## Ca₂Pd₂Mg [Immm, orthorhombic]
r²SCAN results
density: 4.655 g/cm³
mean distance to the nearest neighbour: 2.837 Å
lattice constant a: 4.310 Å
lattice constant b: 5.904 Å
lattice constant c: 8.896 Å
mean distance from the Mg site to its 4 nearest neighbours: 2.663 Å

## PbCuAgGeS₃Se [P1, triclinic]
WC results
calculated band gap: 1.15 eV

## MgTiTa [P4/nmm, tetragonal]
GGA-PBEsol results
lowest optical phonon at the zone centre (negative if imaginary): 103.5 cm⁻¹
resistivity from phonons at 300 K (in the basal plane): 48.79 μΩ cm
resistivity from phonons at 300 K (along c): 72.14 μΩ cm
electron-phonon coupling constant λ: 0.683
electrons' mean free path at 300 K: 2.625 nm

## BaNbSbO₆ [Cm, monoclinic]
HSE results
remark: doubtful
hole mass (harmonic mean over directions): 3.320 m_e

## ZnNiO₂ [Pmmm, orthorhombic]
HSE results
shear modulus (Hill average): 93.18 GPa
Young's modulus (Hill average): 241.9 GPa
highest zone-centre vibration of the computed cell: 561.7 cm⁻¹
largest spin moment on one atom: 1.707 μB
Poisson's ratio (Hill average): 0.298
longitudinal speed of sound in a polycrystal: 6.863 km/s

## Cu4Si [I4/m], +2.25% uniaxial strain along [001]
r²SCAN+rVV10 results
density of states within about 0.2 eV of the Fermi level: 0.253 states/eV per atom
energy relative to the unstrained cell: 2.125 meV/atom
uniaxial stress, positive in tension: 2.915 GPa

## YAg₅As [P4/mmm, tetragonal]
GGA-PBEsol results
density of states within about 0.2 eV of the Fermi level: 0.434 states/eV per atom

## Sb₃Al₂N₅ [I4̄m2, tetragonal]
PET-OMat-S (machine-learned potential) results
formation energy: -0.09 eV/atom

## CoPt₃ [Pm3̄m, cubic]
GAM results
net magnetic moment: 0.88 μB/atom
experimental value: saturation moment per atom = 0.61 μB

## IrRh2Al3 [Cmmm]
PBEsol+DMFT results
largest lasting moment of a d shell in the paramagnet: 0.055 μB
largest instantaneous moment of a d shell: 1.118 μB
mass enhancement of the quasiparticles: 1.062

## Au₃As [Pm3̄m, cubic]
AFQMC results
cohesive energy: 2.807 eV/atom

## ordered FrK₂I₂Br₀.₅Cl₀.₅ [Cm, monoclinic]
TM results
remark: doubtful
hole mass (harmonic mean over directions): 1.732 m_e

## SrHfPd2 [P4/mmm]
GGA-PBEsol results
bulk modulus: 84 GPa

## Nb₃Si₅As [C2, monoclinic], in the Nb₃Ge₅As lattice
GGA-PBEsol results
density of states within about 0.2 eV of the Fermi level: 0.340 states/eV per atom

## ZrIn₂Zn [I4/mmm, tetragonal]
GGA-PBEsol results
resistivity times mean free path, ρλ (mean over directions): 11.19 10⁻¹⁶ Ω m²
resistivity times mean free path, ρλ (in the basal plane): 11.48 10⁻¹⁶ Ω m²
resistivity times mean free path, ρλ (along c): 10.65 10⁻¹⁶ Ω m²
Poisson's ratio (Hill average): 0.258
longitudinal speed of sound in a polycrystal: 4.526 km/s
transverse speed of sound in a polycrystal: 2.587 km/s

## ordered In₀.₂₅Al₀.₇₅N [Amm2, orthorhombic]
HSE results
calculated band gap: 3.18 eV

## Ba₂IrO₄ [I4/mmm, tetragonal], -1% isotropic strain within the (110) plane
GGA-PBEsol results
remark: without LO-TO splitting
highest zone-center phonon frequency: 601 cm-1

## chalcopyrite MgGeP₂, uniaxial [001] strain of +0.8%
HSE results
calculated smallest direct gap: 2.185 eV
experimental value: unstrained MgGeP2 (sphalerite, F-43m): band gap = 2.0 eV

## NbMoSSe₃ [P3m1, trigonal]
rVV10 results
elastic constant C33: 56.64 GPa
elastic constant C44: 8.63 GPa
Poisson's ratio (Hill average): 0.283

## Mg3P2 [P-3m1]
GGA-PBEsol results
elastic Debye temperature: 447.2 K

## TaMnIr₂ [I4̄m2, tetragonal]
PET-OMat-S (machine-learned potential) results
remark: not the ground state
shear modulus (Hill average): 111.3 GPa
Young's modulus (Hill average): 284.9 GPa
elastic constant C11: 354.1 GPa
elastic constant C12: 218.7 GPa
elastic constant C13: 135.5 GPa
elastic constant C33: 290.1 GPa

## InScAu2Si2 [P-6m2]
PET-OMAD-S (machine-learned potential) results
lowest optical phonon at the zone centre (negative if imaginary): 69.34 cm⁻¹

## LuO₃ [Cmcm, orthorhombic], +1% isotropic strain within the (001) plane
TM results
calculated band gap: 0.00 eV

## rutile MgF2 [P42/mnm], started as Pnnm
GGA-PBEsol results
remark: without LO-TO splitting
highest zone-center phonon frequency: 507 cm-1
experimental value: highest zone-centre phonon = 515 cm⁻¹ (polarized Raman scattering at room temperature)

## Sr2LuWO6 [C2/m]
HSE12 results
remark: without LO-TO splitting
highest zone-center phonon frequency: 837 cm-1

## Ba₃Sc₂ZrO₉ [P3̄m1, trigonal]
MACE-MPA-0 (machine-learned potential) results
formation energy: -3.08 eV/atom

## SrYZn2Si2 [P-3m1]
MACE-MPA-0 (machine-learned potential) results
formation energy: -0.54 eV/atom

## ZnAlPS [R3m, rhombohedral]
HSE06+BSE results
refractive index at 589 nm with excitons: 2.829

## Mn₃Pt₂ [P4/mmm, tetragonal], +2% strain along [100], no Poisson relaxation
PET-OMat-S (machine-learned potential) results
remark: not the ground state
lowest optical phonon at the zone centre (negative if imaginary): 42.05 cm⁻¹

## ZrRhPtPd [Pmmm]
MACE-MPA-0 (machine-learned potential) results
bulk modulus: 211 GPa

## SrPbTeO6 [P312], +4.5% shear strain between [0001] and [11-20]
r²SCAN0 results
calculated smallest direct gap: 4.465 eV

## In4GaBP6 [C222]
evGW0@r²SCAN results
calculated band gap: 1.40 eV